compound & symmetry & functional & remark & result & experiment \\
\hline
orthorhombic CdCo₂Si & #65 & SevenNet-0 (machine-learned potential) & - & elastic modulus C44 44.49 GPa; polycrystalline Poisson's ratio ν (Hill average) 0.361; aggregate compressional wave velocity VP 5.635 km/s; vt (polycrystal) 2.624 km/s; Debye temperature derived from elastic moduli 374.2 K & - \\
rhombohedral CuK₂P₂Rb₃ & #166 & GAM & - & elastic modulus C44 4.93 GPa; polycrystalline Poisson's ratio ν (Hill average) 0.298; aggregate compressional wave velocity VP 3.058 km/s; vt (polycrystal) 1.641 km/s; Debye temperature derived from elastic moduli 170.6 K & - \\
tetragonal Ru₃Ti₂Zr & #123 & PET-MAD-S 1.6 (machine-learned potential) & - & elastic modulus C44 54.64 GPa; polycrystalline Poisson's ratio ν (Hill average) 0.277; aggregate compressional wave velocity VP 5.316 km/s; vt (polycrystal) 2.950 km/s; Debye temperature derived from elastic moduli 391.9 K & - \\
trigonal NiO₆SrTe & #149 & SevenNet-0 (machine-learned potential) & - & elastic modulus C44 31.47 GPa; polycrystalline Poisson's ratio ν (Hill average) 0.329; aggregate compressional wave velocity VP 5.132 km/s; vt (polycrystal) 2.591 km/s; Debye temperature derived from elastic moduli 361.4 K & - \\
hexagonal In₂SSe & #187 & SevenNet-l3i5+D3(BJ) (machine-learned potential) & - & elastic modulus C44 7.57 GPa; polycrystalline Poisson's ratio ν (Hill average) 0.334 & - \\
tetragonal Al₂As₄MgSn & #121 & DFT-HSE06 & - & elastic modulus C44 43.86 GPa; polycrystalline Poisson's ratio ν (Hill average) 0.279; aggregate compressional wave velocity VP 5.159 km/s; vt (polycrystal) 2.855 km/s; Debye temperature derived from elastic moduli 323.8 K & - \\
FeCo4Ni & P3m1 & PET-OMat-S (machine-learned potential) & - & elastic modulus C44 71.86 GPa; polycrystalline Poisson's ratio ν (Hill average) 0.253; aggregate compressional wave velocity VP 5.292 km/s; vt (polycrystal) 3.044 km/s; Debye temperature derived from elastic moduli 455.6 K & - \\
tetragonal Fe₄MnNi₅ & #83 & MEAM (force field) & - & elastic modulus C44 84.55 GPa; polycrystalline Poisson's ratio ν (Hill average) 0.324; aggregate compressional wave velocity VP 5.717 km/s; vt (polycrystal) 2.920 km/s; Debye temperature derived from elastic moduli 431.0 K & - \\
tetragonal AsScY & #129 & PET-MAD-S 1.6 (machine-learned potential) & - & elastic modulus C44 62.01 GPa; polycrystalline Poisson's ratio ν (Hill average) 0.201; aggregate compressional wave velocity VP 5.447 km/s; vt (polycrystal) 3.333 km/s; Debye temperature derived from elastic moduli 388.8 K & - \\
InAl3P3Sb & R3m & PET-OMAD-S (machine-learned potential) & - & elastic modulus C44 28.56 GPa; polycrystalline Poisson's ratio ν (Hill average) 0.299; empirically estimated Vickers hardness 4.771 GPa; aggregate compressional wave velocity VP 5.526 km/s; vt (polycrystal) 2.959 km/s; Debye temperature derived from elastic moduli 343.0 K & - \\
rhombohedral AlHRbSb & #160 & MACE-MPA-0 (machine-learned potential) & - & elastic modulus C44 13.67 GPa; polycrystalline Poisson's ratio ν (Hill average) 0.266; aggregate compressional wave velocity VP 3.647 km/s; vt (polycrystal) 2.060 km/s; Debye temperature derived from elastic moduli 226.5 K & - \\
In2GeS & I-42d & PET-OMAD-S (machine-learned potential) & - & elastic modulus C44 25.32 GPa; polycrystalline Poisson's ratio ν (Hill average) 0.326; aggregate compressional wave velocity VP 3.787 km/s; vt (polycrystal) 1.925 km/s; Debye temperature derived from elastic moduli 212.6 K & - \\
tetragonal AlGaPt₂Sr & #119 & MACE-MPA-0 (machine-learned potential) & - & elastic modulus C44 35.30 GPa; polycrystalline Poisson's ratio ν (Hill average) 0.354; aggregate compressional wave velocity VP 3.521 km/s; vt (polycrystal) 1.675 km/s; Debye temperature derived from elastic moduli 205.4 K & - \\
trigonal CdSe₂Te₂Zn₃ & #156 & DFT-PBEsol & - & elastic modulus C44 17.30 GPa; polycrystalline Poisson's ratio ν (Hill average) 0.325; aggregate compressional wave velocity VP 3.739 km/s; vt (polycrystal) 1.906 km/s; Debye temperature derived from elastic moduli 213.2 K & - \\
rhombohedral Cl₃Rb & #166 & DFT-PBEsol & - & elastic modulus C44 -0.02 GPa & - \\
tetragonal NbRh₂Zn & #139 & PET-MAD-S 1.6 (machine-learned potential) & doubtful: it relaxed to a cell whose proportions differ from the given one's by over 8% & elastic modulus C44 124.5 GPa; polycrystalline Poisson's ratio ν (Hill average) 0.300; aggregate compressional wave velocity VP 5.841 km/s; vt (polycrystal) 3.124 km/s; Debye temperature derived from elastic moduli 424.1 K & - \\
tetragonal CoCu₂Ru & #123 & DFT-r2SCAN & doubtful & elastic modulus C44 105.9 GPa; polycrystalline Poisson's ratio ν (Hill average) 0.383; aggregate compressional wave velocity VP 5.136 km/s; vt (polycrystal) 2.238 km/s; Debye temperature derived from elastic moduli 327.4 K & - \\
InGaAlSb3 & P3m1 & PET-OMat-S (machine-learned potential) & - & elastic modulus C44 20.54 GPa; polycrystalline Poisson's ratio ν (Hill average) 0.271; empirically estimated Vickers hardness 3.426 GPa & - \\
hexagonal Ge₃Ni₆SiTi & #187 & MACE-MPA-0 (machine-learned potential) & - & elastic modulus C44 75.98 GPa; Γ-point frequency of the computational cell's topmost phonon branch 394.4 1/cm; formation energy referenced to the P-6m2 phases of Ni₆TiGe₄ and Ni₆TiSi₄ -24.17 meV per atom; polycrystalline Poisson's ratio ν (Hill average) 0.336; aggregate compressional wave velocity VP 5.633 km/s; vt (polycrystal) 2.803 km/s & - \\
rhombohedral Ba₂Nb₂O₈Sr & #166 & SevenNet-l3i5+D3(BJ) (machine-learned potential) & - & elastic modulus C44 4.09 GPa; Γ-point frequency of the computational cell's topmost phonon branch 861.1 1/cm; polycrystalline Poisson's ratio ν (Hill average) 0.409 & - \\
trigonal Mo₂Nb & #164 & PET-MAD-S 1.6 (machine-learned potential) & - & elastic modulus C44 83.06 GPa; polycrystalline Poisson's ratio ν (Hill average) 0.301; aggregate compressional wave velocity VP 5.116 km/s; vt (polycrystal) 2.728 km/s; Debye temperature derived from elastic moduli 357.0 K & - \\
tetragonal CaGe₆Mn₄ & #121 & MACE-MPA-0 (machine-learned potential) & - & elastic modulus C44 55.33 GPa; polycrystalline Poisson's ratio ν (Hill average) 0.249; aggregate compressional wave velocity VP 5.090 km/s; vt (polycrystal) 2.942 km/s; Debye temperature derived from elastic moduli 384.0 K & - \\
rhombohedral Al₄NiPt₂ & #166 & SevenNet-0 (machine-learned potential) & - & elastic modulus C44 14.56 GPa; polycrystalline Poisson's ratio ν (Hill average) 0.426; aggregate compressional wave velocity VP 4.262 km/s; vt (polycrystal) 1.531 km/s; Debye temperature derived from elastic moduli 209.7 K & - \\
hexagonal BiCsSn & #186 & PET-MAD-S 1.6 (machine-learned potential) & - & elastic modulus C44 12.69 GPa; polycrystalline Poisson's ratio ν (Hill average) 0.249; aggregate compressional wave velocity VP 2.366 km/s; vt (polycrystal) 1.368 km/s; Debye temperature derived from elastic moduli 127.9 K & - \\
Ta5Mo & P4/mmm & PET-OMat-S (machine-learned potential) & - & elastic modulus C44 38.28 GPa; polycrystalline Poisson's ratio ν (Hill average) 0.399; aggregate compressional wave velocity VP 4.027 km/s; vt (polycrystal) 1.649 km/s; Debye temperature derived from elastic moduli 212.9 K & - \\
hexagonal Al₃Ir₂RhZr₃ & #189 & MACE-MPA-0 (machine-learned potential) & - & elastic modulus C44 92.36 GPa; polycrystalline Poisson's ratio ν (Hill average) 0.368; aggregate compressional wave velocity VP 4.970 km/s; vt (polycrystal) 2.268 km/s; Debye temperature derived from elastic moduli 293.8 K & - \\
tetragonal Ge₂PdRuSr & #119 & PET-MAD-S 1.6 (machine-learned potential) & - & elastic modulus C44 56.37 GPa; polycrystalline Poisson's ratio ν (Hill average) 0.238; aggregate compressional wave velocity VP 4.299 km/s; vt (polycrystal) 2.521 km/s; Debye temperature derived from elastic moduli 309.5 K & - \\
Zn5SSe3Te & R3m & Stillinger-Weber (force field) & - & elastic modulus C44 26.87 GPa; polycrystalline Poisson's ratio ν (Hill average) 0.319; aggregate compressional wave velocity VP 4.945 km/s; vt (polycrystal) 2.548 km/s; Debye temperature derived from elastic moduli 296.5 K & - \\
MgCu2SnTe4 & P-42m & PET-OMAD-S (machine-learned potential) & - & elastic modulus C44 20.06 GPa; polycrystalline Poisson's ratio ν (Hill average) 0.350 & - \\
trigonal BaMnO₆W & #149 & SevenNet-l3i5 (machine-learned potential) & - & elastic modulus C44 30.00 GPa; polycrystalline Poisson's ratio ν (Hill average) 0.312; aggregate compressional wave velocity VP 4.840 km/s; vt (polycrystal) 2.528 km/s; Debye temperature derived from elastic moduli 340.3 K & - \\
Cd2GeSe4 & I-42m & PET-MAD-S 1.6 (machine-learned potential) & - & elastic modulus C44 22.60 GPa; polycrystalline Poisson's ratio ν (Hill average) 0.283; aggregate compressional wave velocity VP 3.100 km/s; vt (polycrystal) 1.705 km/s; Debye temperature derived from elastic moduli 184.9 K & - \\
chalcopyrite CuInSe2 & I-42d & DFT-r2SCAN & - & elastic modulus C44 33.35 GPa; polycrystalline Poisson's ratio ν (Hill average) 0.331; aggregate compressional wave velocity VP 4.038 km/s; vt (polycrystal) 2.029 km/s; Debye temperature derived from elastic moduli 233.1 K & Poisson's ratio = 0.35 (polycrystal, 295 K, from pulse-echo speeds of sound), longitudinal speed of sound = 3.77 km/s (diamond-like, literature experiment), transverse speed of sound = 2.1 km/s (diamond-like, literature experiment), Debye temperature = 222 K (calorimetric, low-temperature heat capacity) \\